[AM05] Ti₃RhNi₂ (P4/mmm, No. 123) (remark: doubtful: it includes the strain energy of another functional's geometry): enthalpy of formation = -0.5 eV/atom
[DFT-HSE06] SrTaO3 (P4/mbm): enthalpy of formation = -2.9 eV/atom
[DFT (LDA)] TaAu (P4/mmm, No. 123) (remark: without LO-TO splitting): highest optical phonon frequency at Γ = 157 cm⁻¹
[HSEsol] Zr₂Co₂Ag (Immm, No. 71), (001) biaxial strain, ε = +1.5%: magnetization M = 0.2 μB/atom
[SevenNet-l3i5+D3(BJ) (machine-learned potential)] Ba₂YO₃F (P4/nmm, No. 129): GH = 33.41 GPa, isotropic Young's modulus in the Voigt–Reuss–Hill (VRH) scheme = 87.43 GPa, C11 = 125.4 GPa, C12 = 53.54 GPa, C13 = 50.47 GPa, C33 = 125.4 GPa
[HSEsol] Sn₇C (P4̄3m, No. 215), +4.5% [001]/[110] shear strain: electronic density of states near the Fermi level (within about 0.2 eV) = 0.174 states/eV per atom, E_strained − E_unstrained = 6.088 meV/atom, shearing stress = 1.544 GPa
[DFT-PBEsol] ScAgZnAl (F4̄3m, No. 216): mean carrier speed at the Fermi energy = 7.931 10⁵ m/s, GH = 37.67 GPa, isotropic Young's modulus in the Voigt–Reuss–Hill (VRH) scheme = 100.5 GPa, C11 = 124.1 GPa, C12 = 88.87 GPa, C44 = 62.28 GPa
[MS0] Ba₂IrZnN (P4/mmm, No. 123): calculated band gap Eg = 0.0 eV
[MACE-MPA-0 (machine-learned potential)] Pt₂CdCu (P4/mmm, No. 123): C44 = 78.80 GPa, Poisson's ratio (Hill) = 0.334, polycrystalline longitudinal elastic wave velocity vl = 4.031 km/s, transverse elastic wave velocity in the polycrystal = 2.014 km/s, Debye temperature (elastic) = 268.6 K
[DFT-PBEsol] B₇NP₆ (I4̄m2, No. 119): V/N = 11 A^3/atom
[DFT-PBEsol] MgCd₂HgSe₄ (P3m1, No. 156) (remark: without LO-TO splitting): highest optical phonon frequency at Γ = 282 cm⁻¹
[DFT-HSE06] SrPd2Al3 (P6/mmm), on the lattice of SrCu2Al3: electronic density of states near the Fermi level (within about 0.2 eV) = 0.487 states/eV per atom
[DFT-HSE06] Fe₈SbAs₃ (I4mm, No. 107): electronic density of states near the Fermi level (within about 0.4 eV) = 0.340 states/eV per atom, spin polarisation in the vicinity of the Fermi level = -27.51 %, maximum site-projected spin moment = 3.279 μ_B, ΔE_mix vs. P4/nmm Fe₂As and P4/nmm Fe₂Sb = 27.10 meV/atom
[DFT-PBEsol] RuCuGa₂ (Fm3̄m, No. 225): C44 = 77.62 GPa, Poisson's ratio (Hill) = 0.431
[HSE03] ZrV₄W (F4̄3m, No. 216), keeping the TiV₄W lattice: calculated band gap Eg = 0.0 eV
[r2SCAN+SOC] HfSc₂Cu₃Al₆ (C2/m, No. 12): V/N = 16 A^3/atom
[DFT-r2SCAN] vacancy-ordered double perovskite Rb2ZrCl6 (Fm-3m): V/N = 30 A^3/atom; vs expt.: volume 29.29 Å³/atom (diffraction)
[DFT-PBEsol] YSF (Pnma): highest Γ-point phonon frequency of the simulation cell = 444.4 cm⁻¹
[DFT-r2SCAN] InGa₃As₃Sb (Pm, No. 6): density = 5.408 g/cm^3, average nearest-neighbor distance = 2.505 angstrom, cell parameter a = 7.231 angstrom, b-axis length = 4.174 angstrom, cell length c = 7.238 angstrom, conventional unit cell angle β = 109.6 deg
[DFT-PBEsol] Mg₃ZnZr₄Bi₄ (I4mm, No. 107): bulk modulus B0 = 65 GPa
[DFT-PBEsol] PbRhF₆ (R3̄, No. 148): C13 = 12.17 GPa, C33 = 36.18 GPa, C44 = 20.87 GPa, maximum site-projected spin moment = 0.557 μ_B, Poisson's ratio (Hill) = 0.203, polycrystalline longitudinal elastic wave velocity vl = 2.164 km/s
[DFT-PBEsol] AuAgAl2 (P4/mmm): electronic density of states near the Fermi level (within about 0.2 eV) = 0.276 states/eV per atom, C11 = 116.2 GPa, C12 = 107.5 GPa, C13 = 102.2 GPa, C33 = 202.9 GPa, C44 = 47.28 GPa
[DFT-r2SCAN] AgLi₂PS₄ (I4̄2m, No. 121): electron effective mass = 0.68 m_0
[LMBJ] Cd₂SeTe (P4̄m2, No. 115), -1.5% uniaxial deformation along [001]: calculated direct band gap = 1.651 eV